crystal & symmetry & case & method & remark & result & experimental value \\
\hline
Ba3BiO & Pm-3m & +2% biaxial strain in the (111) plane, other dimensions held & PBEsol & - & density of states within about 0.2 eV of the Fermi level 0.542 states/eV per atom; energy relative to the unstrained cell 6.741 meV/atom; mean in-plane stress, positive in tension 1.773 GPa & - \\
CuIr$_2$Zr$_3$ & Cmmm, No. 65 & -3% uniaxial deformation along [001] & PET-OMAD-S (machine-learned potential) & - & volume 17.2 Å³ per atom & - \\
Li$_2$SeTa$_2$Te$_3$ & P3m1, No. 156 & - & MACE-MPA-0 (machine-learned potential) & - & shear modulus (Hill average) 35.48 GPa; Young's modulus (Hill average) 87.89 GPa; elastic constant C11 108.9 GPa; elastic constant C12 31.12 GPa; elastic constant C13 33.18 GPa; elastic constant C33 92.92 GPa & - \\
Mo$_2$NbTa$_3$ & I4/mmm, No. 139 & I4/mmm site ordering, fraction of unlike pairs = 67% & rSCAN & - & calculated band gap 0.00 eV & - \\
GaB2As3 & Imm2 & - & PET-MAD-S 1.6 (machine-learned potential) & - & volume 16.3 Å³ per atom & - \\
HfO$_4$Ta & P4/nmm, No. 129 & 5 GPa & r2SCAN & - & volume 10.3 Å³ per atom & - \\
alpha-Al$_2$O$_4$Sr & - & - & LDA & - & calculated smallest direct gap 4.252 eV & optical gap 6.5 eV (onset of fundamental absorption in VUV spectra) \\
C$_2$H$_8$FN$_4$O$_4$P & Cc, No. 9 & uniaxially strained by -1.5% along [001], zero transverse strain & r²SCAN+rVV10 & doubtful & mean electron mass 3.32 electron masses & - \\
FeC6Ge2N6 & P-3 & at 2 GPa & HSE06 & doubtful: the cells may differ in a second way, such as a distortion that only some of them made, so their differences needn't come from the stated change & calculated band gap 4.81 eV & - \\
Al$_5$Co$_4$W & P4/mmm, No. 123 & - & HISS & - & net moment 0.29 μB per atom & - \\
CrRh$_3$ & Pm$\bar{3}$m, No. 221 & biaxially strained by +1% in the (001) plane & LDA & - & net moment 0.27 μB per atom & - \\
MgSSe$_2$Zn$_2$ & P3m1, No. 156 & - & BEEF-vdW & - & energy of formation -0.73 eV per atom & - \\